{"formula": "TiPdAs", "sg": "P-62m", "xc": "r2SCAN+rVV10", "site magnetic moment (max.) [μ_B]": 0.77, "magnetization [T]": 0.00, "abs(P(E_F)) [%]": 0.0, "ferromagnetic stabilization energy relative to the lowest competing magnetic order [meV per magnetic atom]": -31}
{"formula": "YFeRh2B2", "sg": "P6/mmm", "xc": "r²SCAN", "volume [Å3/atom]": 13}
{"formula": "AlLiNa2F6", "sg": "Fm-3m", "xc": "r2SCAN0", "computed band gap E_g [eV]": 10.6}
{"formula": "lithium beryllium phosphate", "sg": "Pna21", "xc": "GW (G₀W₀@r2SCAN)", "computed band gap E_g [eV]": 10.3}
{"formula": "Th4BiPbN4", "sg": "Cmme", "xc": "r2SCAN+rVV10", "volume [Å3/atom]": 23}
{"formula": "PbCdC2N4", "sg": "I-42d", "xc": "r2SCAN+rVV10", "enthalpy of formation [eV per atom]": 0.1}
{"formula": "IrRhB2", "sg": "P-6m2", "xc": "r²SCAN", "volume [Å3/atom]": 11}
{"formula": "lutetium orthoborate", "sg": "Cmc21", "lab value": "LuBO3 (R-3c): volume = 11.31 Å³/atom (diffraction)", "xc": "r2SCANh", "volume [Å3/atom]": 10}
{"formula": "Co2Ag3F7", "sg": "C2", "xc": "r2SCAN+U", "volume [Å3/atom]": 13}
{"formula": "TaCuRb2S4", "sg": "C2", "xc": "r2SCAN+rVV10", "ρ [g/cc]": 4.12, "signed distance to the hull of all other phases (positive above) [meV atom⁻¹]": -11, "cohesive energy per atom [eV per atom]": 4.57}
{"formula": "HgLuF3", "sg": "Pm-3m", "xc": "r2SCAN+rVV10", "volume [Å3/atom]": 16}
{"formula": "CuSrSF", "sg": "Cmcm", "xc": "r²SCAN", "ρ [g/cc]": 4.19, "signed distance to the hull of all other phases (positive above) [meV atom⁻¹]": 88, "cohesive energy per atom [eV per atom]": 4.60}